Computed values

When Ca2AuCu in P4/mmm is calculated with BEEF-vdW, the N(E) within ~0.4 eV of EF is 0.654 states/eV per atom.
When Nb at the Ta position (site 1 of 2) in hexagonal Ta4AlB10 in P6/mmm, no. 191 (dopant: Nb, 25%) is calculated with HSEsol+SOC, the N(E) within ~0.4 eV of EF is 0.211 states/eV per atom.
We ran HISS+SOC on a (110) slab of triclinic La3AuS6 in P-1, no. 2 (10.7 Å slab) (remark: doubtful: the cells may differ in a second way, such as a distortion that only some of them made, so their differences needn't come from the stated change) and found that its E_vac − E_CBM is 4.2 eV.
We ran PBEsol+DMFT on a thin (10-10)-oriented layer of Mg2Co3Ga (ca. 8 Å thick, in the ordered crystal's own setting, outermost Co sites occupied by Fe) and found that its largest paramagnetic-state d-shell local moment at long times is 2.402 μ_B and its max. d-shell μ_inst is 2.591 μ_B.
When tetragonal WMo3N2 in P-4m2, no. 115 is calculated with mBEEF, the N(E) within ~0.4 eV of EF is 0.587 states/eV per atom.
When a neutral Al antisite on the Ir site in monoclinic Ir2Cu3Al5 in C2/m, no. 12 (30 atoms per supercell, pure elements as reference) is calculated with SevenNet-0 (machine-learned potential), the E_form is 1.5 eV.
We ran DFT (PBEsol) on a neutral Se vacancy (site 2 of 6) in KP2BiSe6 in P21 (40-atom cell, from the pure elements) and found that its E_form is 0.6 eV.
We ran DFT (PBEsol) on hexagonal WMo2Ru3 in P-6m2, no. 187 and found that its elastic stiffness constant C33 is 592.3 GPa, its elastic stiffness constant C44 is 121.7 GPa, its ν_VRH is 0.313, its polycrystalline longitudinal sound velocity is 6.110 km/s, its polycrystalline transverse sound velocity is 3.187 km/s and its Debye temperature ΘD from the average sound velocity is 436.6 K.
When a (001) slab of triclinic CuCo2As2O8 in P-1, no. 2 (12.4 Å slab) is calculated with DFT (PBEsol), the magnetization M is 0.5 μ_B/atom.
When the (001) surface of TaNb4Se2S2 in C2/m (20.8 Å film) is calculated with hybrid DFT (HSE06), the calculated energy gap is 0.0 eV.
When orthorhombic Cr4AgZnTe4Se4 in Imm2, no. 44 is calculated with DFT (r2SCAN), the enthalpy of formation is -0.6 eV/atom.
When a neutral Pd vacancy in Ti5Ru4Pd in P4/mmm (40-atom cell, from the pure elements) is calculated with DFT (r2SCAN), the E_form is 1.7 eV.
We ran hybrid DFT (HSE06) on cubic IrPdCuGa in F-43m, no. 216 and found that its N(E) within ~0.2 eV of EF is 0.252 states/eV per atom and its average vF is 7.611 10⁵ m/s.
We ran DFT (r2SCAN) on Au at the Ag position in tetragonal La2AgCu3Al4 in P-4m2, no. 115 (substituted fraction x = 1/4) and found that its lattice constant a is 4.306 Å, its lattice constant c is 10.41 Å, its ⟨d⟩ from the doped site to its 4 NNs is 2.534 Å and its lattice volume change on a per-atom basis is -0.122 %.
When stannite CuZn2InS4 is calculated with vdW-DF3-opt1, the average volume per atom is 20 Å3/atom.
When cubic BaPtGe in P213, no. 198 is calculated with PET-OMAD-S (machine-learned potential), the average volume per atom is 25 Å3/atom. Measurements on BaPtGe (P213) find a volume of 25.59 Å³/atom (diffraction).
When monoclinic InGa2Al2Sb5 in Cm, no. 8 is calculated with PET-OMAD-S (machine-learned potential), the Debye temperature ΘD from the average sound velocity is 236.7 K.
When a neutral P-on-Al antisite (site 1 of 2) in Ga3Al3PAs5 in Pmm2 (24-atom cell, from the pure elements) is calculated with PET-OMat-S (machine-learned potential), the E_form is 2.6 eV.
When a neutral O monovacancy (site 2 of 6) in monoclinic SrTaNO2 in Pm, no. 6 (supercell of 30 atoms) is calculated with DFT (r2SCAN), the net spin magnetization integrated over the cell is 0.001 μ_B and the max. atomic spin moment ms is 0.000 μ_B.
When tetragonal Fe4Pd5 in I4/mmm, no. 139 is calculated with r2SCAN+rVV10, the N(E) within ~0.4 eV of EF is 0.814 states/eV per atom, the electron spin polarization in an energy window around EF is -66.62 % and the max. atomic spin moment ms is 3.315 μ_B.
We ran DFT (r2SCAN) on the (100) surface of BaFeSi3 in I4mm (12.7 Å film) and found that its magnetization M is 0.4 μ_B/atom.
When tetragonal Co2VSi2 in I4/mmm, no. 139 is calculated with PBEsol+SOC, the N(E) within ~0.4 eV of EF is 0.871 states/eV per atom.
We ran DFT (r2SCAN) on orthorhombic LaYbSe2S in Cmc21, no. 36 (remark: doubtful: two programs disagree under PBEsol; 4f levels left out) and found that its calculated energy gap is 1.0 eV.
We ran DFT (PBEsol) on tetragonal AcZnPO in P4/nmm, no. 129 (remark: without LO-TO splitting) and found that its maximum zone-center phonon frequency (no LO-TO splitting) is 443 cm⁻¹.
We ran DFT (PBEsol) on neutral Ar in an interstitial position in rhombohedral MgNi2IrO6 in R3, no. 146 (supercell of 40 atoms) (remark: doubtful: the moment doesn't fit the electron count, so bands are partly filled on this k-mesh) and found that its N(E) within ~0.4 eV of EF is 0.556 states/eV per atom, its electron spin polarization in an energy window around EF is 16.08 %, its net spin magnetization integrated over the cell is 4.881 μ_B and its max. atomic spin moment ms is 0.817 μ_B.
When a (11-20) slab of rhombohedral CdZn4Se4Te in R3m, no. 160 (6.1 Å slab) is calculated with SOGGA, the E_vac − E_CBM is 3.8 eV.
When Pb at the Al position in rhombohedral Nb3Mo3PtAl in R3, no. 146 (substituted fraction x = 1/4) is calculated with r2SCAN+SOC (remark: doubtful: it includes the strain energy of another functional's geometry), the ΔE_sub is 1.8 eV.
When orthorhombic W3Mo3Al2 in Pmm2, no. 25 is calculated with PET-OMAD-S (machine-learned potential), the average volume per atom is 15 Å3/atom.
When a (110) slab of cubic YPdNiIn in F-43m, no. 216 (4.6 Å slab) is calculated with r2SCAN+rVV10, the calculated energy gap is 0.0 eV.
We ran DFT (PBEsol) on rhombohedral TiTa2Ru4Al in R-3m, no. 166 (remark: without LO-TO splitting) and found that its maximum zone-center phonon frequency (no LO-TO splitting) is 308 cm⁻¹.
We ran vdW-DF-cx on a (100) slab of tetragonal ZrNi2Si2 in I4/mmm, no. 139 (5.6 Å slab) (remark: doubtful: it includes the strain energy of another functional's geometry) and found that its surface energy γ is 2.7 J m-2.
When BaNi2Ge in R-3m is calculated with OFR2 (remark: doubtful: it includes the strain energy of another functional's geometry), the enthalpy of formation is -0.4 eV/atom.